Formula	Space group	Case	Theory	Volume [Å³/atom]	experimental value
CuGeAsTe	R3m	-	r²SCAN+rVV10	24.2	-
LaGe	Cmcm	-	DFT (r2SCAN)	26.9	volume 26.46 Å³/atom (diffraction)
Sc4HfN4	I4/m	-	DFT (r2SCAN)	12.8	-
DyNi5P2	Immm	-	DFT (r2SCAN)	12.7	-
K2Na2Gd4Nb2O13	C2/c	-	DFT (r2SCAN)	14.7	volume 14.74 Å³/atom (294 K, diffraction)
Zr2In2N	P-3m1	-	DFT (r2SCAN)	18.6	-
LaCo2As2	I4/mmm	-	DFT-PBEsol	16.6	volume 17.21 Å³/atom (298 K, diffraction)
Ba8Cr7SbF40	P1	-	r²SCANh	14.2	-
Cu2Hg3S4	P2_1/c	-	DFT (r2SCAN)	22.9	-
Sb4(BO4)(PO4)(SO4)2	Cm	spin polarization neglected	vdW-DF-cx	13.6	-
KAgTe	P4/nmm	-	DFT (r2SCAN)	30.6	-
Bi2SbTe3	P-3m1	-	r²SCAN+rVV10	34.3	-